DFT results

compound	symmetry	theory	remark	result	measured
ClFeO	Pmmn	B3LYP	it relaxed far from the starting structure	cell parameter a 3.364 Å; lattice parameter b 3.778 Å; c lattice constant 11.044 Å	a = 3.79 Å (on the paper's own axes)
Ba4Cu3Ge20	Pm-3n	GGA-PBE	-	cell parameter a 10.804 Å	a = 10.676 Å (diffraction)
D022 Pd3Ta	I4/mmm	RPBE	-	cell parameter a 3.953 Å; c lattice constant 8.122 Å	a = 3.88, c = 7.978 Å (D022)
brucite H2MgO2	-	revPBE+D3	-	cell parameter a 3.162 Å; c lattice constant 4.562 Å	a = 3.13, c = 4.74 Å (brucite)
eitelite C2MgNa2O6	-	vdW-DF2	-	cell parameter a 4.994 Å; c lattice constant 16.641 Å	a = 4.938, c = 16.388 Å (298 K, synchrotron powder XRD)
Ba4Ag3Ge20	Pm-3n	optB86b-vdW	-	cell parameter a 10.883 Å	a = 10.84 Å (diffraction)
grossite (Al4CaO7)	-	GGA-PBE	-	cell parameter a 12.968 Å; lattice parameter b 8.962 Å; c lattice constant 5.493 Å; ∠(a, c) 106.23 deg	a = 12.894, b = 8.89, c = 5.449 Å (powder, X-ray diffraction, on the paper's own axes)
beta-BFe	-	BEEF-vdW	-	cell parameter a 5.441 Å; lattice parameter b 2.948 Å; c lattice constant 4.035 Å	a = 5.493 Å (polycrystal, XRD, on the paper's own axes)